Calculations on Zr4CN3 [Pm-3m] (under 7.5 GPa) with GGA-PBEsol yield a volume of 11.7 Å³/atom.
With AM05, we obtain for Ni7Ge2Si2 [P3m1] (under 6 GPa) a density of states within about 0.4 eV of the Fermi level of 0.498 states/eV per atom.
With r2SCAN meta-GGA, we obtain for TiSiO4 [F-43m] a shear modulus (Hill average) of 28.28 GPa, a Young's modulus (Hill average) of 78.73 GPa, an elastic constant C11 of 145.7 GPa, an elastic constant C12 of 109.7 GPa and an elastic constant C44 of 38.31 GPa.
With GGA-PBEsol, we obtain for a freestanding sheet of GeSnO2 (remark: doubtful) an ionization potential of 5.22 eV.
Calculations on Pb2ZrHfO6 [Pmm2] (under uniaxial strain of +1.6% in the [001] direction) with GGA-PBE yield an electron effective mass of 0.34 m_e.
Calculations on Ge3Si [P-4m2] with r2SCAN meta-GGA yield a volume of 22.1 Å³/atom.
With GGA-PBE, we obtain for MnGa4 [Im-3m] (biaxial ε∥ = -1.2%, (001) plane) a magnetic moment of 0.00 μB/atom.
With PET-OMat-S (machine-learned potential), we obtain for W3Mo3Co7 [R3m] (+2% uniaxial strain along [0001]) an energy relative to the unstrained cell of 5.954 meV/atom and a uniaxial stress, positive in tension of 7.340 GPa.
Calculations on Pt6GeSi2 [P31m] (+2.25% biaxial strain in (0001), no Poisson relaxation) with GGA-PBEsol (remark: doubtful: the cells may differ in a second way, such as a distortion that only some of them made, so their differences needn't come from the stated change) yield an energy relative to the unstrained cell of 15.55 meV/atom.
With MACE-MPA-0 (machine-learned potential), we obtain for NiAgGa2 [Amm2] a formation energy of -0.06 eV/atom.
With GGA-PBEsol, we obtain for Fe2PtPd3Ni2 [Amm2] (under uniaxial strain of +2.4% in the [010] direction) a volume of 13.1 Å³/atom.
With revTPSS, we obtain for Pt2NiCd [C2/m] (+1% biaxial strain in the (010) plane) a volume of 14.9 Å³/atom.
With r2SCAN meta-GGA, we obtain for Ga3P2As [I-4m2] an elastic constant C33 of 132.6 GPa, an elastic constant C44 of 60.85 GPa, a Poisson's ratio (Hill average) of 0.245, a Vickers hardness (empirical estimate) of 7.742 GPa, a longitudinal speed of sound in a polycrystal of 5.778 km/s and a transverse speed of sound in a polycrystal of 3.356 km/s.
Calculations on Cd2BeS2Se [P3m1] with PET-OMAD-S (machine-learned potential) yield a volume of 22.1 Å³/atom.
With DFT-LDA, we obtain for rock-salt LiCl [Fm-3m] (+4.5% biaxial strain in the (110) plane) (remark: without LO-TO splitting) a highest zone-center phonon of 209 cm-1. In the lab, LiCl (Fm-3m) shows a highest zone-centre phonon of 201 cm⁻¹ (film, far-infrared transmission).
Calculations on TaNbP2 [P3m1] with r2SCAN meta-GGA yield a formation energy of -0.22 eV/atom.
With PET-OMat-S (machine-learned potential), we obtain for Ti2IrCo2Al [Amm2] (+1.5% biaxial strain in the (100) plane) a volume of 13.7 Å³/atom.
Calculations on CaF2 [Fm-3m] (under uniaxial strain of -1% in the [001] direction) with GW (G0W0@PBE) yield a calculated smallest direct gap of 10.68 eV. As measured, unstrained CaF2 (Fm-3m) has a smallest direct gap of 12.1 eV (far-UV reflectance).
With SevenNet-0 (machine-learned potential), we obtain for SnGe2S3 [I4/mmm] a formation energy of -0.23 eV/atom.
Calculations on CoFe [Cmmm] (-2% biaxial strain in the (001) plane) with GGA-PBE yield a volume of 11.1 Å³/atom. As measured, unstrained CoFe (Pm-3m) has a volume of 11.66 Å³/atom (diffraction).
With GGA-PBE, we obtain for Al2Cu [P-3m1] (uniaxially strained by +1.5% along [1-100], zero transverse strain) a calculated band gap of 0.00 eV. When unstrained Al2Cu (Al2Cu type, I4/mcm) is measured, the band gap is 0 eV (a metal, no gap).
Calculations on MnCo2 [P-3m1] with PET-OMat-S (machine-learned potential) yield a formation energy of 0.07 eV/atom.
With GGA-PBEsol, we obtain for Zr3Mo2AlN6 [P3m1] a formation energy of -1.08 eV/atom.
With PBE+D3(BJ), we obtain for TaReSe4 [P-6m2] (at 0.5 GPa) a change in volume of -1.063 %.
Calculations on La2NiSiTe6 [P4/mmm] with HSEsol yield a calculated band gap of 0.00 eV.
With GGA-PBEsol, we obtain for MgHgZnTe3 [Cm] a formation energy of -0.43 eV/atom.
Calculations on LaPd2Si2 [I4/mmm] (at the lattice parameters of LaMn2Si2) with RPBE yield a calculated band gap of 0.00 eV. In the lab, unstrained LaPd2Si2 (I4/mmm) shows a band gap of 0 eV (a metal, no gap).
Calculations on Ru4Ir3 [R-3m] with GGA-PBE (remark: doubtful: it includes the strain energy of another functional's geometry) yield a formation energy of 0.02 eV/atom.
With GGA-PBE, we obtain for CaSnF6 [R-3] a calculated band gap of 5.39 eV.
With rev-vdW-DF2, we obtain for zinc-blende GaAs (biaxial ε∥ = +1%, (001) plane) a volume of 23.6 Å³/atom. Experiment gives unstrained GaAs (F-43m) a volume of 22.59 Å³/atom (diffraction).
Calculations on AuAg3Sn4 [C2/m] with GGA-PBEsol yield a mean distance from the Ag site to its 8 nearest neighbours of 2.840 Å.
Calculations on SnSi3Ge4 [R3m] (biaxial ε∥ = -3.6%, (10-10) plane) with GGA-PBEsol yield a density of states within about 0.2 eV of the Fermi level of 0.079 states/eV per atom, an energy relative to the unstrained cell of 29.53 meV/atom and a mean in-plane stress, positive in tension of -5.753 GPa.